First-principles data

Within HSEsol, the tetragonal AgLuTe₂ (1 0 1) surface (P4̄2₁m, No. 113) (7.7 Å thick layer) is found to have an ionization energy of 5.8 eV. the orthorhombic Pb₂CaTe₃ (0 1 0) surface (Immm, No. 71) (9.6 Å thick layer) was studied in DFT-r2SCAN, where its ionization energy equals 4.7 eV. Within DFT-r2SCAN, the monoclinic Na₃Fr₂Br₅ (0 1 0) surface (C2/m, No. 12) (9.3 Å thick layer) is found to have an ionization energy of 6.1 eV. Within DFT-r2SCAN, the neutral point defect v_Sc in a sheet of ScSeCl (36-atom supercell) (remark: doubtful) is found to have an ionization energy of 6.9 eV. the orthorhombic Ba₂SeTe (1 0 0) surface (Pmmn, No. 59) (11.9 Å thick layer) was studied in SCAN, where its ionization energy equals 4.0 eV. Within DFT-r2SCAN, the (100) surface of Cs2N3Br (P4/mbm) (12.5 Å film) is found to have an ionization energy of 5.2 eV. the zincblende ZnPo (1 1 0) surface (6.7 Å thick layer) was studied in optB86b-vdW, where its ionization energy equals 4.9 eV. Within LAK, the orthorhombic TlK₂Br₃ (0 0 1) surface (Immm, No. 71) (20.9 Å thick layer) is found to have an ionization energy of 5.3 eV. Within DFT-r2SCAN, the monoclinic Al₂O₃ (0 1 0) surface (C2/c, No. 15) (11.5 Å thick layer) is found to have an ionization energy of 7.3 eV. Within DFT-r2SCAN, the monoclinic Sn₅SSe₄ (1 1 0) surface (C2/m, No. 12) (7.9 Å thick layer) is found to have an ionization energy of 4.6 eV. the rhombohedral HfSrP₂ (112̄0) surface (R3m, No. 160) (5.7 Å thick layer) was studied in DFT-r2SCAN, where its ionization energy equals 3.6 eV. Within DFT-r2SCAN, a neutral Ni-on-Pt antisite in a sheet of Pt3NiO8 (36-atom cell) is found to have an ionization energy of 7.6 eV. Within DFT-PBEsol, the monoclinic Si₂CGe (1 0 0) surface (C2, No. 5) (12.0 Å thick layer) is found to have an ionization energy of 4.9 eV. Within SOGGA, the (100) surface of Hg4ZnS5 (I-4m2) (6.1 Å film) is found to have an ionization energy of 5.4 eV. Within HSEsol, a 2D sheet of monoclinic Mo₃WSe₄Te₄ (Cm, No. 8) (1L) (remark: doubtful) is found to have an ionization energy of 5.9 eV. the trigonal Zn₂Hg₂S₃Te (112̄0) surface (P3m1, No. 156) (6.1 Å thick layer) was studied in DFT (LDA), where its ionization energy equals 5.6 eV. A 2D sheet of orthorhombic InAuTe₂ (Pccm, No. 49) (1L) was studied in HISS, where its ionization energy equals 6.4 eV. Within LAK, a 2D sheet of LuOBr is found to have an ionization energy of 7.6 eV. A 2D sheet of hexagonal Ta₃TeI₇ (P6₃mc, No. 186) (N = 2 layers) was studied in optB88-vdW (remark: doubtful), where its ionization energy equals 5.3 eV. Experimentally, SnCu2S3 (Cc) has an ionisation energy of 5.18 eV (powder, photoemission yield spectroscopy). the orthorhombic SnCu₂S₃ (0 1 0) surface (Fdd2, No. 43) (17.1 Å thick layer) was studied in r2SCAN+SOC, where its ionization energy equals 5.0 eV. the monoclinic LaCO (0 1 0) surface (C2/m, No. 12) (7.9 Å thick layer) was studied in optB88-vdW, where its ionization energy equals 4.8 eV. the delta-Zr₃Y₄O₁₂ (0001) surface (8.8 Å thick layer) was studied in DFT-HSE06, where its ionization energy equals 7.7 eV. A 2D sheet of monoclinic Ga₅InTe₃Se₃ (Cm, No. 8) (N = 2 layers) was studied in r2SCAN+D3(BJ)+SOC (remark: doubtful), where its ionization energy equals 5.2 eV. the orthorhombic Ga₄InAsSb₄ (1 0 0) surface (Imm2, No. 44) (4.3 Å thick layer) was studied in HISS+SOC, where its ionization energy equals 5.5 eV.